Calculated properties

[r2SCAN] Rb4Au7Sn2 (R-3m), +1.5% axial strain in the [0001] direction: volume = 31 Å³/atom; vs expt.: unstrained Rb4Au7Sn2 (R-3m): volume = 29.88 Å³/atom (diffraction)
[PBEsol] Ga2AsCl (Pmn21), biaxially strained by +1% in the (001) plane: hole mass (harmonic mean over directions) = 0.497 m_e, energy relative to the unstrained cell = 0.482 meV/atom, mean in-plane stress, positive in tension = 0.378 GPa
[LDA] Sc2YN3 (P-3m1): density of states within about 0.2 eV of the Fermi level = 0.034 states/eV per atom
[PBEsol] HfSnO4 (Cmmm), +0.5% biaxial strain in the (001) plane: energy relative to the unstrained cell = 0.572 meV/atom, mean in-plane stress, positive in tension = 1.705 GPa
[PBE] hexagonal soda ash, biaxially strained by +4.5% in the (0001) plane: volume = 13 Å³/atom; vs expt.: unstrained Na2CO3 (C2/m): volume = 11.56 Å³/atom (295 K, diffraction)
[PET-MAD-S 1.6+D3(BJ) (machine-learned potential)] HfSSe (C2/m): lowest optical phonon at the zone centre (negative if imaginary) = 56.08 cm⁻¹
[PBEsol] HfWS4 (P-4m2): volume = 18 Å³/atom
[PET-OMat-S (machine-learned potential)] CoCdSb2S2 (Pm): bulk modulus = 73 GPa
[PBE0@PBE] SnAl2GeO6 (R3), biaxially strained by +2.4% in the (0001) plane: theoretical smallest direct gap = 3.421 eV
[PBEsol] zinc silicon nitride (R-3m), under +1.8% shear between [0001] and [11-20]: theoretical band gap = 2.0 eV
[PBEsol] NaScTi2O6 (P4/mmm) (remark: without LO-TO splitting): highest zone-center phonon frequency = 838 cm-1
[r2SCAN] ordered Hf0.75Ti0.25N (Pm-3m): volume = 11 Å³/atom
[PBE+U] Rb3Fe2F7 (I4/mmm): volume = 17 Å³/atom
[MS2] ordered Hf0.5Zr0.5O2 (P-4m2), at 12 GPa: volume = 10 Å³/atom
[PBE] ordered Ge0.5Si2.5N4 (Pm), -1.6% axial strain in the [100] direction: longest distance from Si to its first shell of neighbours = 1.769 Å, mean transverse strain = 0.435 %
[PET-MAD-S 1.6 (machine-learned potential)] ordered HgS0.2Se0.8 (R3m), -2% axial strain in the [0001] direction: volume = 29 Å³/atom